{"formula": "Al2MgAs2S4", "sg": "P-3m1", "xc": "HSE", "calculated least direct gap [eV]": 2.31}
{"formula": "Sr3Ge3H2", "sg": "C2/m", "xc": "r²SCAN+rVV10", "calculated band gap [eV]": 0.00}
{"formula": "NiPo2", "sg": "P-3m1", "xc": "r²SCAN", "energy of formation [eV per atom]": -0.08}
{"formula": "IrPS", "sg": "P213", "xc": "HSE", "calculated least direct gap [eV]": 3.18}
{"formula": "TiGe2", "sg": "Cmcm", "case": "compare: mixture", "xc": "PBE against the same mixture", "energy in PBE above the mixture of its competing phases [meV per atom]": 3}
{"formula": "LaZn2Ga2 intermetallic", "sg": "I4/mmm", "xc": "GGA-PBEsol", "resistivity at 300 K of a square wire 8 nm wide [μΩ cm]": 30.9}
{"formula": "Ba3Bi5Sb4", "sg": "P4/mmm", "xc": "r²SCAN+rVV10", "energy of formation [eV per atom]": -0.54}
{"formula": "Ge2SiO6", "sg": "P312", "xc": "r²SCAN", "least direct gap in r2SCAN, from whose bands the model starts [eV]": 2.94}
{"formula": "zirconium nitride (ZrN)", "sg": "P4/nmm", "xc": "r²SCAN", "energy of formation [eV per atom]": -1.03, "experiment": "ZrN (Fm-3m): formation enthalpy -365.3 kJ/mol (298 K, NIST-JANAF thermochemical tables)"}
{"formula": "LaLuSe3", "sg": "Cmcm", "xc": "r²SCAN+rVV10", "net moment [μB per atom]": 0.00}
{"formula": "Li3Ga2 intermetallic", "sg": "R-3m", "xc": "r²SCAN", "resistivity at 300 K of a square wire 8 nm wide in r2SCAN [μΩ cm]": 27.1}
{"formula": "CaTl5PbH", "sg": "P4/nmm", "xc": "r²SCAN+rVV10", "volume [Å³ per atom]": 26.2}
{"formula": "Si2CN4", "sg": "Aea2", "xc": "r²SCAN", "volume [Å³ per atom]": 13.2}
{"formula": "ordered LiGa0.5Al0.5Si", "sg": "P-4m2", "xc": "HSE", "energy of formation [eV per atom]": -0.24}
{"formula": "GaRaGeH", "sg": "P3m1", "xc": "r²SCAN", "net moment [μB per atom]": 0.00}
{"formula": "Ag3Pb2Mg2F11 (silver lead magnesium fluoride)", "sg": "P-1", "xc": "r²SCAN", "density [g/cm³]": 6.84, "cohesive energy [eV/atom]": 4.03}
{"formula": "Li2CdTiO4 (lithium cadmium titanium oxide)", "sg": "I-42m", "xc": "DD-r²SCANH with spin-orbit coupling", "calculated band gap [eV]": 5.83}
{"formula": "LiHf6Be22 intermetallic", "sg": "Fm-3m", "xc": "r²SCAN", "energy of formation [eV per atom]": -0.20}
{"formula": "HfK2S2F2", "sg": "C2/c", "xc": "r²SCAN+rVV10", "volume [Å³ per atom]": 22.1}
{"formula": "ZrTiCH", "sg": "P3m1", "xc": "r²SCAN", "depth of absorption at 30.4 nm by TDDFT [nm]": 7.7, "depth of absorption at 58.4 nm by TDDFT [nm]": 15.7, "reflectance at 30.4 nm by TDDFT [%]": 3.3, "reflectance at 58.4 nm by TDDFT [%]": 9.7}
{"formula": "NiCeAsN", "sg": "P4/nmm", "xc": "r²SCAN", "phonon-limited resistivity at 300 K along the best direction in r2SCAN [μΩ cm]": 38.81}
{"formula": "ordered Ge1.5Si0.5SF3", "sg": "P31m", "xc": "r²SCAN", "calculated least direct gap [eV]": 2.14}
{"formula": "cesium hexafluorotantalate (CsTaF6)", "sg": "Cmmm", "xc": "r²SCAN", "net moment [μB per atom]": 0.00}
{"formula": "anti-Ruddlesden-Popper Sr4Sb2O", "sg": "I4/mmm", "xc": "r²SCAN, averaged at 300 K", "mean hole mass [mₑ]": 0.50}
{"formula": "MgPtSi", "sg": "P-62m", "xc": "a learned potential, which relaxed it where DFT didn't", "volume, as a learned potential alone relaxes it [Å³ per atom]": 15.52, "formation energy, as a learned potential alone relaxes it [eV per atom]": -0.605, "energy above rivals, as a learned potential alone relaxes it [meV per atom]": 96}
{"formula": "Ga4Mg3Se6S3", "sg": "P-3m1", "xc": "r²SCAN+rVV10", "remark": "or more", "hole mass in the heaviest direction [mₑ]": 50}
{"formula": "HgBaGeS4", "sg": "Ama2", "xc": "r²SCAN+rVV10", "density [g/cm³]": 4.83, "energy above competing phases [meV/atom]": -11, "cohesive energy [eV/atom]": 3.81}
{"formula": "MgPdCuBe intermetallic", "sg": "P4/nmm", "xc": "GGA-PBEsol", "density [g/cm³]": 6.63, "states at Fermi level [per eV per atom]": 0.35}
{"formula": "BaTc3As3 (barium technetium arsenide)", "sg": "P63/m", "xc": "r²SCAN+rVV10", "energy of formation [eV per atom]": -0.64}
{"formula": "NbCu3Te3S", "sg": "R3m", "case": "temperature: 300", "xc": "Boltzmann equation in PET-OMAD (on a structure that the potential relaxed and DFT didn't)", "mean lattice thermal conductivity at 300 K by the Boltzmann equation in a learned potential [W/(m K)]": 4.57}
{"formula": "calcium disulfide (CaS2)", "sg": "I4/mcm", "xc": "r²SCAN+D3", "density [g/cm³]": 2.81}
{"formula": "Li2ZnMo2N4", "sg": "R-3m", "xc": "GGA-PBEsol", "energy of formation [eV per atom]": -0.62}